According to r2SCAN+rVV10, Pb2As2STe4 [R3m, no. 160] has an average volume per atom of 29.7 Å3/atom.
At the rSCAN level, ZrTe [P-6m2, no. 187] ((10-10) biaxial strain, ε = +2.4%) shows an average volume per atom of 24.8 Å3/atom. Experiment gives unstrained ZrTe (P-6m2) a volume of 23.68 Å³/atom (diffraction).
According to DFT-r2SCAN, V2O5 [C2/m, no. 12] has an average volume per atom of 14.1 Å3/atom. Experiment gives V2O5 (C2/m) a volume of 12.42 Å³/atom (diffraction).
At the DFT-PBEsol level, Be3Mg5S6Se2 [P3m1] shows an average volume per atom of 20.0 Å3/atom.